Calculated properties

Within r2SCAN, a neutral Sc vacancy defect (Vac(Sc)) in ScPdNi4 (space group F-43m) (24-atom host supercell, chemical potentials taken from the elemental phases) is found to have a formation energy of 5.18 eV.
Within PBEsol, Ba2TaO4 (space group I4/mmm) is found to have a formation energy of -2.90 eV/atom.
Ir incorporated on the Sn sublattice (Ir(Sn)) in chalcopyrite zinc tin arsenide (10% Ir-doped) was studied in HSE06, where its calculated widest gap near the Fermi level equals 0.637 eV and its calculated gap between filled and empty levels equals 0.000 eV. As measured, undoped ZnSnAs2 (I-42d) has a band gap of 0.75 eV.
Ta incorporated on the Nb sublattice (Ta(Nb)) in Mg3Nb6O11 (space group P-3m1) (on 1 of 12 sublattice sites) was studied in HISS, where its calculated widest gap near the Fermi level equals 1.593 eV and its calculated gap between filled and empty levels equals 1.593 eV.
a (110)-oriented Ta8Ru surface (space group I4/mmm) (20.7 Å thick) was studied in BEEF-vdW (remark: doubtful: it includes the strain energy of another functional's geometry), where its surface energy equals 2.72 J/m2.
Within PBEsol, a (110)-oriented AuSbTe surface (space group C2/c) (4.2 Å thick) is found to have a calculated smallest direct gap of 0.764 eV.
Within r2SCAN+rVV10, the (10-10) surface of Hf3PdNi2Al3 (space group P-62m) (12.0 Å film) (remark: doubtful: it includes the strain energy of another functional's geometry) is found to have a surface energy of 2.61 J/m2.
A neutral Zr antisite on the Hf site (Zr(Hf)) (site 3 of 4) in Hf4ZrSSe9 (space group P3m1) (45-atom host supercell, chemical potentials taken from the elemental phases) was studied in MACE-MPA-0+D3(BJ) (machine-learned potential), where its formation energy equals 0.07 eV.